DFT results

rhombohedral perovskite PrAlO3 by DFT-HSE06 -> electronic dielectric constant 4.11
X2-Y2SiO5, using the r²SCAN-relaxed structure by DFT-HSE06 (remark: on the structure from r²SCAN) -> electronic dielectric constant 3.16 [expt.: electronic permittivity = 3.16 (greatest principal value, infrared generalized ellipsometry)]